Computed values

SCAN predicts that cubic Pr$_{2}$V$_{2}$O$_{7}$ in Fd-3m has a cell volume per atom of 12.0 Å3/atom.
GGA-PBE gives orthorhombic Co$_{7}$Zn$_{5}$C$_{3}$ in Pmma a cell volume per atom of 10.5 Å3/atom.
LDA predicts that monoclinic PdSe$_{2}$O$_{5}$ in C2/c ((010) in-plane biaxial strain of -2%) has a theoretical E$_{gap}$ of 0.54 eV.
r²SCAN gives trigonal Mg$_{4}$SnSiO$_{8}$ in P3m1 (keeping the Mg$_{4}$GeSiO$_{8}$ lattice) a hole effective mass m$_{h}$* harmonically averaged over directions of 4.170 m₀.
MACE-MPA-0 (machine-learned potential) gives Fe6CoPd5 in P4/mmm an elastic stiffness c44 of 95.83 GPa.
HSE06@PBE gives trigonal In$_{2}$GaP$_{2}$As in P3m1 a theoretical E$_{gap}$ of 0.82 eV.
MACE-MPA-0 (machine-learned potential) predicts that tetragonal RhNi$_{5}$Al$_{6}$ in P4/mmm has a cell volume per atom of 12.3 Å3/atom.
r²SCAN predicts that orthorhombic MnPtNi$_{6}$ in Pmm2 has a magnetic moment of 1.05 Bohr magnetons per atom.
GGA-PBE gives Zr2NiP2 in P63/mmc an E$_{form}$ of -1.32 eV atom⁻¹.
PET-OMat-S (machine-learned potential) gives tetragonal LaIrSi$_{3}$ in I4mm ((001) in-plane biaxial strain of -2%) a cell volume per atom of 17.8 Å3/atom. In the lab, unstrained LaIrSi3 (I4mm) shows a volume of 17.99 Å³/atom (diffraction).
PET-OMAD-S (machine-learned potential) predicts that ZnS in P63mc (+1.6% biaxial strain in the (11-20) plane, other dimensions held) has an energy relative to the unstrained structure of 5.208 meV per atom and an average of the two in-plane principal stresses (tension taken as positive) of 2.639 GPa.
HSE06@PBE gives a two-dimensional (2D) nanosheet of SnTe (tin telluride) a theoretical E$_{gap}$ of 1.01 eV.
rVV10 gives monoclinic Nb$_{4}$SeTe$_{7}$ in Pm a ⟨d⟩ from the Nb site to its 6 NNs of 2.817 angstrom.
GGA-PBE predicts that a sheet of Pb2SSe (-2% uniaxial strain in its plane, at right angles to a shortest lattice vector) has a resulting in-plane strain in the transverse direction of 0.905 %.
GGA-PBE gives a two-dimensional (2D) nanosheet of GeSSe (remark: without LO-TO splitting) a highest phonon wavenumber at q = 0 (without LO–TO splitting) of 360 1/cm.
LDA gives orthorhombic MnCoNi$_{2}$ in Pmmm (keeping the MnCoPt$_{2}$ lattice) a DOS near E$_{F}$ (about ±0.4 eV) of 1.513 states/eV per atom and a maximum spin magnetic moment on a single atom of 3.466 μ_B.
GGA-PBEsol predicts that tetragonal Hg$_{5}$STe$_{4}$ in I4/mmm has a DOS near E$_{F}$ (about ±0.2 eV) of 0.597 states/eV per atom.
MACE-MPA-0 (machine-learned potential) gives Ti3Mo3Al2C4 in P3m1 a Hill shear modulus of 120.4 GPa, a VRH Young's modulus of 301.3 GPa, an elastic stiffness c11 of 385.2 GPa, an elastic stiffness c12 of 128.0 GPa, an elastic stiffness c13 of 126.9 GPa and an elastic stiffness c33 of 295.6 GPa.
MACE-MPA-0 (machine-learned potential) predicts that trigonal Cu$_{2}$ZnSnO$_{4}$ in P-3m1 has an E$_{form}$ of -1.01 eV atom⁻¹.
B3PW91 predicts that hexagonal GaN (gallium nitride) in P-6m2 has a theoretical E$_{gap}$ of 2.80 eV. In the lab, GaN (wurtzite, P63mc) shows a band gap of 3.44 eV (300 K).
PBEsol+U gives tetragonal NaNdO$_{2}$ in I4$_{1}$/amd (keeping the NaGdO$_{2}$ lattice) (remark: doubtful: the cell isn't fully relaxed) a theoretical E$_{gap}$ of 0.00 eV.
GGA-PBE predicts that ScGaZnO4 in R3m has a lattice parameter a of 3.313 angstrom, a length of lattice vector c of 25.87 angstrom, a ρ of 4.946 g/cc, a ⟨d$_{NN}$⟩ of 1.990 angstrom, a shortest Zn–neighbor distance in the first coordination shell of 1.981 angstrom and a largest Zn–ligand distance in the first coordination shell of 2.016 angstrom.
GGA-PBEsol predicts that MgZnTe2 in P3m1 has a hole effective mass m$_{h}$* harmonically averaged over directions of 0.320 m₀.
LDA gives trigonal VSn$_{2}$S$_{5}$Se in P3m1 (uniaxially strained by -0.8% along [1-100]) a DOS near E$_{F}$ (about ±0.2 eV) of 0.251 states/eV per atom, a spin polarization near the Fermi level of 89.10 % and a maximum spin magnetic moment on a single atom of 1.147 μ_B.